{"compound": "Zn4SeS3", "space_group": "P-43m", "method": "HSE06", "calculated min. direct gap [eV]": 2.95, "crystal density [g cm⁻³]": 4.37, "decomposition energy ΔE_d (compound minus competing phases) [meV per atom]": 8}
{"compound": "Ga2InTe3", "space_group": "C2/m, #12", "method": "HSE06", "calculated min. direct gap [eV]": 1.79}
{"compound": "AsBeLi", "space_group": "P4/nmm, #129", "measured": "density 3.41 g/cm³ (ZrSiS type, single crystal)", "method": "HSE06", "calculated min. direct gap [eV]": 1.92, "crystal density [g cm⁻³]": 3.52, "decomposition energy ΔE_d (compound minus competing phases) [meV per atom]": -108}
{"compound": "kesterite Ag2GeS4Zn", "space_group": "I-4, #82", "measured": "Ag2GeS4Zn (tetragonal): density 4.6799 g/cm³ (calculated from X-ray lattice parameters); Ag2GeS4Zn (tetragonal, I-42m): band gap 2.5 eV", "method": "HSEsol", "calculated min. direct gap [eV]": 2.12, "calculated fundamental gap including spin–orbit effects [eV]": 2.11, "crystal density [g cm⁻³]": 4.78, "decomposition energy ΔE_d (compound minus competing phases) [meV per atom]": -21}
{"compound": "H2O8Se2Zn", "space_group": "P21/c, #14", "method": "HSE06", "calculated min. direct gap [eV]": 5.22}
{"compound": "Ga3Ge2O14Sr3Ta", "space_group": "P321, #150", "method": "HSE06", "calculated min. direct gap [eV]": 5.41}
{"compound": "ordered MgSe0.2S0.8", "space_group": "I4/mmm, #139", "method": "HSE06", "calculated min. direct gap [eV]": 3.66}
{"compound": "BeO2Zn", "space_group": "I-42d, #122", "method": "HSE06", "calculated min. direct gap [eV]": 4.61, "crystal density [g cm⁻³]": 4.91, "decomposition energy ΔE_d (compound minus competing phases) [meV per atom]": 55}
{"compound": "Gd3InO6", "space_group": "Ia-3, #206", "method": "HSE06", "calculated min. direct gap [eV]": 3.74}
{"compound": "chalcopyrite LiGaTe2", "space_group": "I-42d", "measured": "band gap 2.31 eV (chalcopyrite), band gap 2.41 eV (chalcopyrite, single crystal, 298 K)", "method": "HSE06", "calculated min. direct gap [eV]": 2.57, "calculated fundamental gap including spin–orbit effects [eV]": 2.22, "crystal density [g cm⁻³]": 4.59, "decomposition energy ΔE_d (compound minus competing phases) [meV per atom]": -36}
{"compound": "CaO5V3", "space_group": "Cmcm, #63", "method": "HSE06", "calculated min. direct gap [eV]": 0.83}
{"compound": "orthorhombic GaNdO3", "measured": "smallest direct gap 6.29 eV (generalized ellipsometry)", "method": "HSE06", "remark": "4f levels left out", "calculated min. direct gap [eV]": 5.68}
{"compound": "InSe2", "space_group": "C2/m, #12", "method": "HSE06", "calculated min. direct gap [eV]": 1.20, "calculated fundamental gap including spin–orbit effects [eV]": 0.86}
{"compound": "hashemite (BaCrO4)", "measured": "band gap 2.6 eV", "method": "HSE06", "calculated min. direct gap [eV]": 4.41}
{"compound": "calcite-type AlBO3", "space_group": "R-3c", "method": "r2SCAN0", "calculated min. direct gap [eV]": 9.52, "crystal density [g cm⁻³]": 3.67, "decomposition energy ΔE_d (compound minus competing phases) [meV per atom]": 2}
{"compound": "Zr2TiO6", "space_group": "P42/mnm", "method": "HSE06", "calculated min. direct gap [eV]": 4.32, "calculated fundamental gap including spin–orbit effects [eV]": 4.24, "crystal density [g cm⁻³]": 5.06, "decomposition energy ΔE_d (compound minus competing phases) [meV per atom]": 65}